{"compound": "cryolite-type Cl₆Na₃Sc", "system": "In on the Sc site, sublattice concentration 1/4", "method": "DFT-PBE", "a-axis length [Å]": 6.797, "b-axis length [Å]": 7.217, "unit-cell parameter c [Å]": 12.16, "doped-site bond distance d_avg, averaged over the 6 nearest neighbours [Å]": 2.555, "lattice volume change on a per-atom basis [%]": 0.569}
{"compound": "α-SnO", "space_group": "P4/nmm", "method": "PBE+D3(BJ)", "volume per atom [Å³ per atom]": 17.5, "experiment": "volume 18.13 Å³/atom (296 K, diffraction)"}
{"compound": "Cd6S3TeSe2", "space_group": "P31m", "system": "(10-10) surface, 13.0 Å film", "method": "DFT-PBE", "mean nearest-neighbour distance [Å]": 2.573, "film thickness measured between the outermost atomic centers [Å]": 11.49, "smallest interatomic separation [Å]": 2.467}
{"compound": "C₆PbSi₅", "space_group": "Pm", "system": "neutral Si vacancy (site 3 of 5), 24-atom host supercell", "method": "GFN1-xTB (tight binding)", "remark": "doubtful: the cell, or its vacuum, may be too small for this result", "calculated maximum bandgap in the neighbourhood of the Fermi energy [eV]": 0.683, "calculated energy of the lowest unoccupied state relative to the highest occupied state [eV]": 0.502}
{"compound": "GaInN₂", "space_group": "C2/m", "method": "GFN1-xTB (tight binding)", "compression modulus [GPa]": 120}
{"compound": "GeLu₂O₇Si", "space_group": "Cm", "method": "MACE-MPA-0 (machine-learned potential)", "compression modulus [GPa]": 148}
{"compound": "AgHF2", "space_group": "R-3m", "system": "Cl substituting for F, 1 in 16", "method": "DFT-PBE", "a-axis length [Å]": 3.875, "unit-cell parameter c [Å]": 14.41, "mean nearest-neighbor distance dNN of the dopant site [Å]": 1.802, "lattice volume change on a per-atom basis [%]": 4.149}
{"compound": "ZnCdTe2", "space_group": "P-4m2", "method": "DFT-PBEsol", "volumetric mass density [g/cm3]": 5.854, "mean nearest-neighbour distance [Å]": 2.678, "mean bond length at the Zn site for 4-fold coordination [Å]": 2.642, "mean bond length at the Cd site for 4-fold coordination [Å]": 2.785}
{"compound": "w-AlN", "system": "neutral N self-interstitial, 36-atom host supercell", "method": "DFT-PBEsol", "maximum change in position of a host atom [Å]": 0.617}
{"compound": "ZnPTe3", "space_group": "C2/m", "system": "sheet, 2 layers", "method": "DFT-HSE06", "calculated E_gap [eV]": 1.02}
{"compound": "Pb₄SSeSn₂Te₄", "space_group": "Cm", "method": "DFT-r2SCAN", "volumetric mass density [g/cm3]": 7.231, "mean nearest-neighbour distance [Å]": 2.992, "a-axis length [Å]": 23.32, "b-axis length [Å]": 4.468, "unit-cell parameter c [Å]": 7.890, "cell angle beta (conventional cell) [deg]": 109.5}
{"compound": "Mg₄S₅Zn(1 0 0) surface", "space_group": "C2/m", "system": "15.9 Å thick film", "method": "DFT-PBE", "ionization energy [eV]": 5.00}
{"compound": "In6Al5GaP10As2", "space_group": "P1", "method": "PET-OMAD-S (machine-learned potential)", "volume per atom [Å³ per atom]": 23.1}
{"compound": "CHf₂N", "space_group": "P4/mmm", "method": "DFT-r2SCAN", "compression modulus [GPa]": 265}
{"compound": "calcite-type BO₃Sc", "space_group": "R3̄c", "system": "N on the O site, doped with 16.7% nitrogen", "method": "DFT-PBE", "calculated maximum bandgap in the neighbourhood of the Fermi energy [eV]": 2.233, "calculated energy of the lowest unoccupied state relative to the highest occupied state [eV]": 0.601}
{"compound": "SiSn", "space_group": "P3m1", "system": "Pb on the Sn site (next to 4 Sn), sublattice concentration 1/12", "method": "DFT (LDA)", "electronic DOS in a window of about ±0.4 eV centered on the Fermi energy [states/eV per atom]": 0.138}
{"compound": "MgO₂Zn", "space_group": "R3̄m", "system": "N on the O site, in-plane biaxial strain of -1.5%, (0001) orientation (pseudocubic {111}), 1-in-26 substitution", "method": "DFT-PBEsol", "total spin magnetic moment of the cell [μB]": 1, "largest atomic spin magnetic moment [μB]": 0.376}
{"compound": "rhombohedral NaNbO₃(112̄0) surface", "space_group": "R3c", "system": "5.5 Å thick film", "method": "DFT (LDA)", "calculated E_gap [eV]": 3.26, "experiment": "bulk NaNbO3 (Pbcm): band gap 3.48 eV"}
{"compound": "K5Cl3Br2", "space_group": "C2/m", "system": "neutral K interstitial, 30-atom cell, from the pure elements", "method": "DFT-PBE", "remark": "doubtful", "formation energy [eV]": 2.30}
{"compound": "Mo₂SnTe₈W", "space_group": "Pm", "method": "DFT (LDA)", "remark": "doubtful: it includes the strain energy of another functional's geometry", "formation energy per atom [eV atom⁻¹]": -0.04}
{"compound": "PbSSeSn(112̄0) surface", "space_group": "R3m", "system": "6.4 Å thick film", "method": "PET-MAD-S 1.6 (machine-learned potential)", "surface formation energy [J/m^2]": 0.46}
{"compound": "AlBMo MAB phase", "space_group": "Cmcm", "system": "Cd on the Al site, sublattice concentration 1/10", "method": "DFT-PBE", "electronic DOS in a window of about ±0.4 eV centered on the Fermi energy [states/eV per atom]": 0.223}
{"compound": "NiGe", "system": "(100) film, about 8 Å thick, with Si for the outermost Ge", "method": "DFT-PBEsol", "mean nearest-neighbour distance [Å]": 2.306, "thickness between the outermost atoms [Å]": 6.758, "distance from a substituted site to the nearest host atom in the film [Å]": 2.279}
{"compound": "Br₄HgMg", "system": "sheet", "method": "DFT-PBEsol", "EA [eV]": 4.92}
{"compound": "HfSeTe", "space_group": "P3m1", "system": "sheet, layer count 1", "method": "DFT (LDA)", "remark": "doubtful: it includes the strain energy of another functional's geometry", "formation energy per atom [eV atom⁻¹]": -1.00}
{"compound": "Ga₂GeMgN₄", "space_group": "I4̄", "system": "neutral Mg vacancy, vs. pure elements, 40 atoms/cell", "method": "DFT-PBEsol", "formation energy [eV]": 6.53}
{"compound": "HfZr", "space_group": "P-6m2", "system": "(11-20) surface, 7.9 Å film", "method": "DFT-PBEsol", "mean nearest-neighbour distance [Å]": 2.997, "film thickness measured between the outermost atomic centers [Å]": 6.089, "smallest interatomic separation [Å]": 2.971}
{"compound": "BaSrF4", "space_group": "R-3m", "system": "(11-20) surface, 6.4 Å film", "method": "HSE06@PBE", "ionization energy [eV]": 7.97}
{"compound": "NiSi₂", "space_group": "Fm3̄m", "method": "DFT-PBEsol", "a-axis length [Å]": 5.390, "experiment": "a = 5.395 Å (fluorite)"}
{"compound": "HfN₄Zr₃", "space_group": "Pm3̄m", "method": "SevenNet-0 (machine-learned potential)", "arithmetic mean of the Voigt and Reuss shear moduli [GPa]": 100.8, "modulus of elasticity (Hill average) [GPa]": 268.6, "highest zone-center phonon frequency of the computed cell [1/cm]": 358.3, "alloy formation enthalpy from the Fm3̄m parent compounds HfN and ZrN [meV atom⁻¹]": -0.868, "Poisson's ratio νH in the Hill approximation": 0.333, "vL (polycrystal) [km s⁻¹]": 6.803}
{"compound": "W3MoSe4Te4", "space_group": "P3m1", "system": "neutral W-on-Te antisite (site 2 of 4), 36-atom cell, from the pure elements", "method": "optB88-vdW", "remark": "doubtful: it includes the strain energy of another functional's geometry", "formation energy [eV]": 3.47}
{"compound": "SSe₂TeW₂", "space_group": "P3m1", "system": "Br on the Se site (site 3 of 4), doped with 25% bromine", "method": "vdW-DF-C09", "remark": "doubtful", "total spin magnetic moment of the cell [μB]": 0.293, "largest atomic spin magnetic moment [μB]": 0.208}